DFT results

| compound | space group | case | theory | remark | result | measured |
|---|---|---|---|---|---|---|
| Pb4GeSn3 | Amm2 | -1.6% biaxial strain in the (010) plane | r2SCAN+SOC | - | electronic DOS in a window of about ±0.2 eV centered on the Fermi energy 0.117 states/eV per atom; strain energy 3.960 meV atom⁻¹; average of the two in-plane principal stresses (tension taken as positive) -1.094 GPa | - |
| cubic ordered Mg₀.₂₅Zn₀.₇₅S | P-43m, cubic | -3% (001) biaxial strain | r2SCAN | - | calculated energy gap 2.97 eV | Mg0.25Zn0.75S (alloy, P63mc): band gap = 3.95 eV (film, 300 K, optical transmission) |
| tetragonal Co₂FeZn intermetallic | P4/mmm, tetragonal | - | TM | - | calculated energy gap 0.00 eV | - |
| MgCd2S3 | Immm | - | HSE06 | - | calculated direct band gap 1.698 eV | - |
| Hf2TiTe6 | P-3m1 | +1% biaxial strain in the (0001) plane | r2SCAN+D3(BJ) | - | wavenumber of the lowest-lying optical phonon at the Brillouin zone centre (negative if imaginary) 18.34 1/cm | - |
| trigonal Lu₃As₂S | P-3m1, trigonal | - | MACE-MPA-0 (machine-learned potential) | - | bulk modulus B0 86 GPa | - |
| Ag3AuTeSe | R3 | -1.6% biaxial strain in the (0001) plane | PET-MAD-S 1.6 (machine-learned potential) | - | strain energy 2.867 meV atom⁻¹; average of the two in-plane principal stresses (tension taken as positive) -1.183 GPa | - |
| AgIr7 | P4/mmm | -0.5% biaxial strain in the (110) plane | PBEsol | - | wavenumber of the lowest-lying optical phonon at the Brillouin zone centre (negative if imaginary) 52.99 1/cm | - |
| LaAgZnGa2 | I-4m2 | - | LDA | - | electronic DOS in a window of about ±0.2 eV centered on the Fermi energy 0.373 states/eV per atom | - |
| triclinic Cd₄Zn₂Se₂Te₃S | P1, triclinic | +1% (100) biaxial strain | HSE06 | - | a 7.040 Å; b lattice parameter 7.603 Å; c-axis length 7.606 Å; density ρ 5.403 g/cm³; average nearest-neighbour interatomic distance 2.554 Å; shortest center-to-vertex distance in the Zn coordination polyhedron 2.382 Å | - |
| BaMgLi2V2O8 | P-3 | - | PET-OMAD-S (machine-learned potential) | - | G_Hill 43.41 GPa; polycrystalline Young's modulus (Hill) 110.4 GPa; C11 145.4 GPa; C12 55.98 GPa; C13 47.91 GPa; C33 132.9 GPa | - |
| NiCu2 | P-3m1 | +1.5% uniaxial strain along [11-20] | MEAM (force field) | - | wavenumber of the lowest-lying optical phonon at the Brillouin zone centre (negative if imaginary) 101.4 1/cm | - |
| tetragonal YAsO₂F₂ | P-4m2, tetragonal | - | HSE06 | - | strong-absorption onset (α = 10 μm⁻¹) 3.779 eV; reflectivity R(λ = 589 nm) 15.02 %; RI at 589 nm 2.265; k (589 nm) 0.000; RI at 193 nm 1.998; k (193 nm) 0.782 | - |
| orthorhombic O | Cmcm, orthorhombic | - | BLYP+D3(BJ) | - | volume per atom 12.0 A^3/atom | - |
| KAlSbH | R3m | - | r2SCAN | - | direction-averaged optical dielectric constant 6.072; zero-frequency electronic refractive index (directional average) 2.464; refractive index difference ne − no -0.625 | - |
| triclinic Na₂CdZn₃AlGaS₈ | P1, triclinic | in the unit cell of Ag₂CdZn₃AlGaS₈ | HSE06 | - | calculated direct band gap 3.792 eV | - |
| r-BN | - | uniaxial strain ∥ [11-20]: +1% | r2SCAN+rVV10 | - | strain energy 2.299 meV atom⁻¹; uniaxial stress σ (positive in tension) 8.683 GPa | - |
| AgAlO2 | P63/mmc | - | PBE0 | - | calculated direct band gap 4.936 eV | - |
| Rh2PtCoAl4 | R-3m | - | HSE06 | without LO-TO splitting | highest optical phonon frequency at Γ 335 1/cm | - |
| monoclinic Cs₃RbAu₂Bi₂ intermetallic | Pm, monoclinic | - | PBEsol+D3(BJ) | doubtful: it relaxed to a cell whose proportions differ from the given one's by over 8% | formation enthalpy -0.41 eV/atom | - |
| cubic OsPdBi intermetallic | F-43m, cubic | - | r2SCAN | - | electronic DOS in a window of about ±0.2 eV centered on the Fermi energy 0.574 states/eV per atom; mean Fermi speed 5.854 10⁵ m/s | - |
| trigonal WTa₂V₃C₃ (tungsten tantalum vanadium carbide) | P3m1, trigonal | - | optPBE-vdW | - | formation enthalpy -0.47 eV/atom | - |
| tetragonal Nb₃Sc₂Zn intermetallic | P4/mmm, tetragonal | - | r2SCAN | - | wavenumber of the lowest-lying optical phonon at the Brillouin zone centre (negative if imaginary) 64.96 1/cm | - |
| CdI2-type SiS₂ | P-3m1, trigonal | +3.6% [11-20]/[0001] shear strain | LDA (VWN) | - | calculated energy gap 1.19 eV | - |
| tetragonal WRh₂Al intermetallic | I4/mmm, tetragonal | - | optPBE-vdW | - | electronic DOS in a window of about ±0.2 eV centered on the Fermi energy 0.881 states/eV per atom; mean Fermi speed 2.895 10⁵ m/s; Drude plasma energy ħω_p averaged over directions 4.690 eV; in-plane Drude plasma frequency 4.962 eV; intraband plasma energy for polarisation parallel to the c axis 4.090 eV; direction-averaged ρλ 8.206 10⁻¹⁶ Ω m² | - |
| tetragonal BaSr₂Cu intermetallic | P4mm, tetragonal | - | PBEsol | - | C33 27.94 GPa; C44 9.88 GPa; Drude plasma energy ħω_p averaged over directions 2.763 eV; in-plane Drude plasma frequency 2.830 eV; intraband plasma energy for polarisation parallel to the c axis 2.625 eV; direction-averaged ρλ 21.90 10⁻¹⁶ Ω m² | - |
| orthorhombic V₄NiPd intermetallic | Cmmm, orthorhombic | +3% (001) biaxial strain | HSE06 | - | calculated energy gap 0.00 eV | - |
| monoclinic Mg₂ZrTiO₆ (magnesium zirconium titanium oxide) | C2/m, monoclinic | - | r2SCAN+D3(BJ)-ATM | doubtful | me* 1.00 mₑ | - |
| rhombohedral Cd₇S₂Se₂Te₃ | R3m, rhombohedral | - | r2SCAN | - | me* 0.10 mₑ | - |
| RbNbO3 | R3m | - | r2SCAN | - | calculated energy gap 3.01 eV | - |
| tetragonal Ti₃MoSi₂ (titanium molybdenum silicide) | P4/mmm, tetragonal | - | PBEsol | - | bulk modulus B0 158 GPa | - |
| orthorhombic WZrSiGe | Pmm2, orthorhombic | - | vdW-DF-cx | doubtful: it includes the strain energy of another functional's geometry | formation enthalpy -0.20 eV/atom | - |